DFT results

ScPb2NbO6 (space group P4/mmm), on the lattice of LuPb2NbO6
functional: DFT-r2SCAN
theoretical Eg^dir: 1.843 eV
lab value: unstrained ScPb2NbO6 (alloy, Pm-3m): band gap 3.2 eV (optical absorption edge)

Li4ZrTiSi2O10 (space group P4mm), +2.4% biaxial strain in the (001) plane, other dimensions held
functional: LAK
theoretical Eg^dir: 3.709 eV

ordered Mg0.5Zn0.5O (space group C2/m), (001)-plane biaxial strain: +3%
functional: DFT-r2SCAN
theoretical Eg^dir: 2.748 eV
lab value: Mg0.5Zn0.5O (alloy, P63mc): band gap 4.5 eV (film)

KMgAs (space group P4/nmm)
functional: MS2
theoretical Eg^dir: 1.666 eV

MgO, (111)-plane biaxial strain: +1.2%
functional: HSE06@PBE
theoretical Eg^dir: 5.966 eV
lab value: unstrained MgO (Fm-3m): band gap 7.8 eV (direct)

half-Heusler SnPdTi (space group F-43m)
functional: GW (G0W0 from PBE)
theoretical Eg^dir: 1.548 eV

ordered Ga0.5Al0.5N (space group P3m1), (0001)-plane biaxial strain: -1.2%
functional: LAK
theoretical Eg^dir: 3.472 eV

gamma-Si3N4 (space group Fd-3m)
functional: DFT-HSE06
theoretical Eg^dir: 4.705 eV
lab value: band gap 5.05 eV (γ, spinel)

SnSi5C6 (space group Cm), (001)-plane biaxial strain: -1%
functional: MS2
theoretical Eg^dir: 1.703 eV

ordered HgS0.75Se0.25 (space group P3m1)
functional: DFT-HSE06
theoretical Eg^dir: 0.163 eV

HfSnS2Se2 (space group P3m1), at 2 GPa
functional: GW (G0W0 from PBE)
theoretical Eg^dir: 1.948 eV

ordered Sn0.5Ge0.5S0.5Se0.5 (space group Pm), (001)-plane biaxial strain: -1%
functional: HSE06@PBE
theoretical Eg^dir: 1.013 eV

ordered PbS0.5Se0.5 (space group P3m1)
functional: DFT-HSE06
theoretical Eg^dir: 1.852 eV
lab value: PbS0.5Se0.5 (alloy, Fm-3m): band gap 0.33 eV (300 K)

K6Si2O7 (space group P21/c)
functional: DFT-PBE
theoretical Eg^dir: 3.498 eV

PbSrSbI (space group Pmm2), lattice fixed to that of SrPbAsI
functional: rev-vdW-DF2
theoretical Eg^dir: 0.899 eV

BaCaF4 (space group P4/mmm), +3% biaxial strain in the (001) plane
functional: DFT-r2SCAN
theoretical Eg^dir: 6.937 eV